Ga3N2Sb [Cm, monoclinic]; SevenNet-0 (machine-learned potential) (remark: doubtful: it relaxed to a cell whose proportions differ from the given one's by over 8%); V/N 17.2 Å3/atom
W2CuPt [P4/mmm, tetragonal]; HSE06; computed band-gap energy 0.00 eV
HfZrTi2As2 [I4mm], at 10 GPa; LDA; V/N 15.8 Å3/atom
SrPdP [P-6m2, hexagonal]; mBEEF; density of states N(E) averaged over approximately EF ± 0.2 eV 0.394 states/eV per atom; mean Fermi speed 6.566 10⁵ m/s
NaLi2Nb3O6 [Cm]; r2SCAN+rVV10; E_form -2.56 eV atom⁻¹
ZrRh2Li [P4/mmm, tetragonal]; PET-OMat-S (machine-learned potential); Voigt–Reuss–Hill shear modulus 55.59 GPa; aggregate Young's modulus Y (VRH) 147.1 GPa; elastic tensor component C11 192.8 GPa; elastic tensor component C12 93.14 GPa; elastic tensor component C13 119.5 GPa; elastic tensor component C33 198.7 GPa
half-Heusler LiZnP; PBEsol0; computed band-gap energy 2.47 eV; vs lab value: band gap 2.04 eV (optical measurement at room temperature)
RbLiCdO2 [C2/m, monoclinic], +3% biaxial strain in the (001) plane, other dimensions held; r2SCAN; average nearest-neighbor distance 2.255 Å; distance from lithium to the closest atom in its first coordination shell 2.043 Å; longest Li–X distance (X = first-shell neighbor) 2.104 Å
TaW5 [Cmmm, orthorhombic], at 6 GPa; CHGNet 0.3.0 (machine-learned potential); lowest ω_opt(Γ) (< 0 if imaginary) 66.34 cm^-1
RuO2 [P42/mnm], +0.5% uniaxial strain along [100]; AM05; density of states N(E) averaged over approximately EF ± 0.2 eV 0.588 states/eV per atom; strain energy 0.048 meV/atom; axial stress under uniaxial loading (tensile positive) 0.411 GPa
LaLuV2O8 [I-4m2, tetragonal], -0.5% biaxial strain in the (001) plane; PET-MAD-S 1.6 (machine-learned potential); V/N 13.8 Å3/atom
CoPdSi4 [R-3m, rhombohedral]; PBEsol (remark: without LO-TO splitting); ω_max(Γ) 365 cm^-1
Ga7NAs6 [R3m, rhombohedral]; PBEsol; E_form -0.21 eV atom⁻¹
ReMo3Se8 [P-6m2, hexagonal]; rVV10; bulk modulus K 45 GPa
CrB [Cmcm], +2.4% shear strain between [100] and [010]; SevenNet-l3i5 (machine-learned potential) (remark: without LO-TO splitting); ω_max(Γ) 793 cm^-1
TaFeCoSi [F-43m]; HSE06; magnetic moment per atom 0.50 μB/atom
Zr3VRu4 [Im-3m]; SevenNet-0 (machine-learned potential); Voigt–Reuss–Hill shear modulus 34.00 GPa; aggregate Young's modulus Y (VRH) 96.50 GPa; maximum phonon frequency at Γ (simulation cell) 177.7 cm^-1; energy relative to the composition-weighted average of VRu and ZrRu in their Pm-3m forms 56.35 meV/atom; Poisson's ratio (Hill) 0.419; longitudinal acoustic velocity (polycrystalline average) 5.206 km/s
Co4Al3Ge [P4/mmm], -3% biaxial strain in the (001) plane; HISS (remark: doubtful: the cells may be in different spin or electronic states, so their differences needn't come from the stated change); lowest ω_opt(Γ) (< 0 if imaginary) -415.1 cm^-1
Ti4Cr [I4/m, tetragonal], +1.5% biaxial strain in the (001) plane; PBEsol; V/N 15.7 Å3/atom
RhCuAs [F-43m, cubic]; PBEsol; E_form -0.09 eV atom⁻¹
Hf2CdN [Cmcm, orthorhombic]; r2SCAN; density ρ 12.26 g/cm3; average nearest-neighbor distance 2.350 Å; lattice parameter a 3.235 Å; lattice constant b 17.95 Å; unit cell dimension c 4.510 Å; average Hf-site bond length (first coordination sphere) 2.241 Å
PbSi3Ge4 [R3m, rhombohedral], -0.75% biaxial strain in the (0001) plane; PET-MAD-S 1.6 (machine-learned potential); strain energy 1.142 meV/atom; mean in-plane normal stress in the tension-positive convention -1.035 GPa
TaIr3Al2 [P4/mmm]; HSE06; density of states N(E) averaged over approximately EF ± 0.2 eV 0.228 states/eV per atom
HfNbInAl [P4mm]; MS2; density of states N(E) averaged over approximately EF ± 0.2 eV 0.467 states/eV per atom; mean Fermi speed 4.220 10⁵ m/s
LaLuAg2Cu2Zn6 [Imm2, orthorhombic], -1.6% biaxial strain in the (010) plane; SOGGA11; density of states N(E) averaged over approximately EF ± 0.4 eV 0.448 states/eV per atom
Fr4AgBr3 [Cmmm, orthorhombic]; r2SCANh; computed minimum vertical band gap 2.863 eV
B2 InLa; HSE03; density of states N(E) averaged over approximately EF ± 0.2 eV 0.352 states/eV per atom; mean Fermi speed 4.875 10⁵ m/s
MgHg2Te3 [Cmc2_1, orthorhombic]; r2SCAN; E_form -0.47 eV atom⁻¹
hexagonal TaB2; r2SCAN; density of states N(E) averaged over approximately EF ± 0.2 eV 0.334 states/eV per atom; mean Fermi speed 9.009 10⁵ m/s
GaAl2PAs2 [I-4m2, tetragonal]; PBEsol; bulk modulus K 76 GPa
Pt2GeO6 [C2/m, monoclinic]; mBEEF (remark: doubtful: it includes the strain energy of another functional's geometry); E_form -0.99 eV atom⁻¹
MgCN2 [Pnma], at 6 GPa; PBEsol; V/N 9.9 Å3/atom